Simulation summary

Q: What does rVV10 give for CdSrPF (P4/nmm, tetragonal)?
A: The mass per unit volume is 5.047 g/cm^3, the mean NN distance is 2.622 Å, the lattice parameter a is 4.253 Å, the cell length c is 9.093 Å and the ⟨d⟩ from the Sr site to its 4 NNs is 2.510 Å.

Task: estimate the DFT (PBEsol) result for scandium aluminum oxide (ScAlO3) (I4/mcm, tetragonal) (external pressure of 6 GPa).
Answer: V/N 9.1 Å^3/atom
In experiments on ScAlO3 (Pnma) at ambient pressure, the volume is 9.30 Å³/atom (283 K, diffraction).

Q: What does PET-MAD-S 1.6 (machine-learned potential) give for AlB3N4 (Pm, monoclinic) ([100]–[010] shear strain: +1.8%)?
A: The energy difference ΔE with respect to the unstrained lattice is 1.813 meV/atom and the shearing stress is 4.165 GPa.

Task: estimate the DFT (PBE) result for ZrAl3-type Pd3Mn (opposite spins on successive (110) layers).
Answer: magnetization M 0.00 μ_B/atom

Task: estimate the vdW-DF-C09 result for copper zinc oxide (CuZn2O3) (P3m1, trigonal).
Answer: E_f -1.24 eV per atom

Task: estimate the RPBE result for intermetallic YPt2 (Fd-3m, cubic).
Answer: electronic density of states near the Fermi level (within about 0.2 eV) 0.591 states/eV per atom

Q: What does HSE06@PBE give for Si2N2O (Cmc21) (+2.4% uniaxial strain along [100], other dimensions held)?
A: The theoretical lowest direct bandgap is 6.311 eV.

Task: estimate the DFT-LDA result for Pb3S2Se (I4/mmm).
Answer: lowest zone-centre optic mode frequency (negative when imaginary) 24.73 cm^-1

Task: estimate the DFT (PBE) result for tantalum niobium vanadium carbide (Ta3Nb4VC4) (P3m1, trigonal) (remark: doubtful: it includes the strain energy of another functional's geometry).
Answer: E_f -0.56 eV per atom

Q: What does DFT (PBE) give for intermetallic NaEuZn2 (P4/mmm, tetragonal) (external pressure of 1 GPa)?
A: The electronic density of states near the Fermi level (within about 0.4 eV) is 1.096 states/eV per atom and the maximum local spin moment is 6.565 μ_B.

Q: What does r2SCAN meta-GGA give for iridium platinum nickel silicide (IrPtNi2Si4) (Pm, monoclinic) (under uniaxial strain of -0.5% in the [001] direction)?
A: The V/N is 13.4 Å^3/atom.

Task: estimate the DFT (PBE) result for barium calcium vanadium oxide (BaCaVO4) (I4mm, tetragonal).
Answer: V/N 13.8 Å^3/atom

Task: estimate the r2SCAN meta-GGA result for PdNi7Ge4Si4 (Pm) (+0.75% biaxial strain in the (001) plane).
Answer: V/N 13.1 Å^3/atom

Q: What does GFN1-xTB (tight binding) give for rock-salt TiN (Fm-3m) (+0.75% uniaxial strain along [110])?
A: The lowest zone-centre optic mode frequency (negative when imaginary) is 281.9 cm^-1.

Q: What does rev-vdW-DF2 give for ordered W0.5Mo0.5Te2 (P-6m2, hexagonal) (under biaxial strain of +1.6% in the (0001) plane) (remark: doubtful)?
A: The energy difference ΔE with respect to the unstrained lattice is 5.692 meV/atom.

Task: estimate the DFT-LDA result for iron cobalt boride (Fe3CoB2) (Fmm2, orthorhombic) ((010) in-plane biaxial strain of +1.6%, no out-of-plane cell relaxation).
Answer: magnetization M 0.92 μ_B/atom